First-principles data

CrSi2-type Al$_{2}$W by DFT-r2SCAN (remark: has imaginary modes; without LO-TO splitting) => maximum zone-center phonon frequency (no LO-TO splitting) 380 cm⁻¹
Fe3(BO3)2 (space group Pnnm) by r2SCAN+U => iron phonon band centre 194 cm⁻¹, boron phonon band centre 882 cm⁻¹, oxygen phonon band centre 491 cm⁻¹
ordered Mg$_{0.5}$Zn$_{0.5}$Se (space group P3m1, #156) by DFT-r2SCAN (remark: has imaginary modes; without LO-TO splitting) => maximum zone-center phonon frequency (no LO-TO splitting) 266 cm⁻¹
AsHoPt (space group P6$_{3}$/mmc, #194) by DFT-r2SCAN => ħω_ph at 50% of cumulative ρ(77 K) 8.0 meV
Zr6GaBi2 (space group P-62m) by PBEsol + SOC => superconducting critical temperature T$_{c}$ at μ* = 0.10 0.00 K, superconducting critical temperature T$_{c}$ at μ* = 0.16 0.00 K
K$_{2}$S$_{3}$ (space group Cmc2$_{1}$, #36) by r2SCAN and r2SCAN+rVV10 (remark: signs depend on the cell's orientation) => clamped-ion electro-optic coefficient r$_{33}$ 12.8 pm/V, clamped-ion electro-optic coefficient r$_{51}$ 8.97 pm/V, clamped-ion electro-optic coefficient r$_{13}$ 7.20 pm/V, clamped-ion electro-optic coefficient r$_{23}$ 1.46 pm/V, clamped-ion electro-optic coefficient r$_{42}$ 1.21 pm/V
Cd$_{4}$S$_{2}$SeTe (space group I$\bar{4}$2m, #121), mobile electrons by HSE06 + SOC => Seebeck coefficient at 600 K and a carrier concentration of 1e+18 cm⁻³ -331 μV K⁻¹, Seebeck coefficient at 600 K and a carrier concentration of 1e+19 cm⁻³ -152 μV K⁻¹, Seebeck coefficient at 600 K and a carrier concentration of 1e+20 cm⁻³ -47 μV K⁻¹
CaPtTeO6 (space group P312) by DFT-r2SCAN => ion-clamped dielectric constant 4.25, vibrational part of the static dielectric constant 4.70, refractive index 2.06, double refraction 0.411, sub-gap reflectivity R 0.120, electronic contribution to the polarizability 14.6 Å³ per formula unit
MgRu$_{4}$Ta$_{3}$ (space group I4/mmm, #139) by PBEsol + SOC => temperature coefficient of resistivity at 300 K 0.36 % per K, resistivity ρ at T = 77 K 6.9 micro-ohm cm, resistivity of a 8 nm nanowire along the most favorable of the three axes at 300 K 54 micro-ohm cm, 300 K current-weighted mean free path of conduction electrons 5.4 nm, τ$_{Drude}$ (300 K) 9.5 fs, electronic part of the thermal conductivity at 300 K derived from the electrical resistivity via the W–F law 16 W/mK
AlBCsHO$_{9}$P$_{2}$ (space group P2$_{1}$/c, #14) by DFT-r2SCAN => root-mean-square displacement of hydrogen atoms along a at 298 K 0.142 Å, RMS atomic displacement (H, b axis, 298 K) 0.215 Å, H c-axis RMS displacement at 298 K 0.148 Å, root-mean-square displacement of boron atoms along a at 298 K 0.073 Å, RMS atomic displacement (B, b axis, 298 K) 0.073 Å, B c-axis RMS displacement at 298 K 0.083 Å
stannite Cu$_{2}$SiTe$_{4}$Zn (space group I$\bar{4}$2m, #121), valence-band holes by HSE06 + SOC => Seebeck coefficient at 900 K and a carrier concentration of 1e+18 cm⁻³ 500 μV K⁻¹, Seebeck coefficient at 900 K and a carrier concentration of 1e+19 cm⁻³ 394 μV K⁻¹, Seebeck coefficient at 900 K and a carrier concentration of 1e+20 cm⁻³ 212 μV K⁻¹, Seebeck coefficient at 900 K and a carrier concentration of 1e+21 cm⁻³ 90 μV K⁻¹
C$_{6}$FeMn$_{2}$N$_{6}$ (space group P$\bar{3}$1m, #162) by DFT-r2SCAN => mean on-site interatomic force constant (IFC) for Mn 101 N/m, mean on-site interatomic force constant (IFC) for Fe 631 N/m, mean on-site interatomic force constant (IFC) for C 696 N/m, mean on-site interatomic force constant (IFC) for N 597 N/m
Al$_{2}$Bi$_{2}$O$_{7}$Sr (space group R32, #155) by DFT-r2SCAN => volume per atom 17 Å³ per atom
Ga$_{2}$O$_{5}$Sr$_{2}$ (space group Pbca, #61), at T = 300 K by DFT-r2SCAN => phonon frequency below which 50% of the heat is carried 41 cm⁻¹, phonon frequency below which 90% of the heat is carried 120 cm⁻¹
AgCuO$_{8}$S$_{2}$ (space group C2/m, #12) by DFT-r2SCAN (remark: without LO-TO splitting) => maximum zone-center phonon frequency (no LO-TO splitting) 1153 cm⁻¹; vs experiment: AgCuO8S2 (P21/c): highest zone-centre phonon = 1196 cm⁻¹ (powder, Raman)
LaMnO$_{6}$SrTa (space group Pc, #7) by r2SCAN+U and HSE06 (remark: signs depend on the cell's orientation) => d$_{31}$ 1.2 pC/N, d$_{32}$ -0.5 pC/N, d$_{33}$ -2.0 pC/N, d$_{35}$ -0.3 pC/N
ordered Ba$_{1.5}$Sr$_{0.5}$Si (space group Pmc2$_{1}$, #26) by HSE06 + SOC => intrinsic electron or hole concentration at 300 K 1.3e+14 cm^-3, intrinsic electron or hole concentration at 600 K 1.6e+17 cm^-3, intrinsic electron or hole concentration at 900 K 2.8e+18 cm^-3
delafossite-type CuNdO$_{2}$, at T = 300 K by DFT-r2SCAN => third- to second-order force ratio F$_{3}$/F$_{2}$ in percent at classical thermal displacements 20, four-phonon share of heat-carrying phonon scattering in per cent 28, coherences' conductivity κ$_{C}$ as a percentage of total lattice thermal conductivity 2
Ca$_{6}$Se$_{8}$Zr (space group Fm$\bar{3}$m, #225) by r2SCAN+rVV10 => Zr–Se nearest-neighbor distance 2.73 Å, Ca–Se nearest-neighbor distance 2.93 Å
Ca$_{4}$Cl$_{6}$O (space group P6$_{3}$mc, #186), at T = 300 K by DFT-r2SCAN => a-axis lattice thermal conductivity 0.96 W/mK, lattice thermal conductivity along the b axis 0.96 W/mK, lattice thermal conductivity along [001] 1.1 W/mK
KPrS$_{2}$ (space group R$\bar{3}$m, #166), valence-band holes by r2SCAN + SOC => maximum PF/τ at 300 K with a Seebeck coefficient of at least 100 μV/K in magnitude 6.5 ×10¹⁰ W/(m K² s)
Ba$_{2}$IrO$_{5}$ (space group Pnma, #62) by DFT-r2SCAN (remark: without LO-TO splitting) => maximum zone-center phonon frequency (no LO-TO splitting) 737 cm⁻¹
CaFe2O4-type O$_{4}$SrY$_{2}$, mobile electrons by HSE06 + SOC => Seebeck coefficient at 300 K and a carrier concentration of 1e+18 cm⁻³ -467 μV K⁻¹, Seebeck coefficient at 300 K and a carrier concentration of 1e+19 cm⁻³ -273 μV K⁻¹, Seebeck coefficient at 300 K and a carrier concentration of 1e+20 cm⁻³ -107 μV K⁻¹, Seebeck coefficient at 300 K and a carrier concentration of 1e+21 cm⁻³ -25 μV K⁻¹
Hf2ZrSe6 (space group C2/m) by r2SCAN + SOC (remark: The undoped crystal's own electrons and holes change the coefficient by 10 μV/K or more up to 10¹⁸ per cm³ at 600 K and up to 10¹⁹ at 900 K, and the second set's often at heavier doping and lower temperature too. Those values hang on the gap, and on giving electrons and holes the same relaxation time. r2SCAN usually makes a gap too narrow. HSE06 gives these bands a gap of 0.77 eV) => intrinsic electron or hole concentration at 300 K 2.1e+15 cm^-3, intrinsic electron or hole concentration at 600 K 6.8e+17 cm^-3, intrinsic electron or hole concentration at 900 K 6.7e+18 cm^-3
NOS$_{2}$Y$_{3}$ (space group C2/m, #12) by DFT-HSE06 => ion-clamped dielectric constant 5.21, refractive index 2.28, double refraction 0.053, sub-gap reflectivity R 0.153, electronic contribution to the polarizability 18.9 Å³ per formula unit
MgNb4O10 (space group P1) by DFT-r2SCAN (remark: signs depend on the cell's orientation) => d$_{11}$ -2.0 pC/N, d$_{12}$ -0.6 pC/N, d$_{13}$ 2.6 pC/N, d$_{14}$ -3.8 pC/N, d$_{15}$ 3.9 pC/N, d$_{16}$ -6.2 pC/N
Ta4NbRh (space group Cmmm) by DFT-r2SCAN => phonon cutoff energy 30 meV
Hg3CdS4 (space group Pmn21) by r2SCAN+rVV10 => formation enthalpy -0.3 eV/atom
BaAl2Si2O8 (space group P-3) by DFT-r2SCAN => formation enthalpy -3.3 eV/atom; vs experiment: BaAl2Si2O8 (phase not stated): formation enthalpy = -4222.1 kJ/mol (298 K)
HfNbO4 (space group I4_1md, tetragonal) by DFT-r2SCAN (remark: without LO-TO splitting) => maximum zone-center phonon frequency (no LO-TO splitting) 790 cm⁻¹
Na$_{3}$SbSe$_{3}$ (space group P2$_{1}$3, #198) by r2SCAN+rVV10 => sodium phonon band centre 136 cm⁻¹, antimony phonon band centre 122 cm⁻¹, selenium phonon band centre 111 cm⁻¹
CuAlSnS4 (space group Imma), at 600 K by DFT-r2SCAN => median free path ℓ of the phonons that carry heat 50 nm, median group velocity of heat-carrying phonons 3.1 km s⁻¹, median relaxation time τ of the heat carriers 14 ps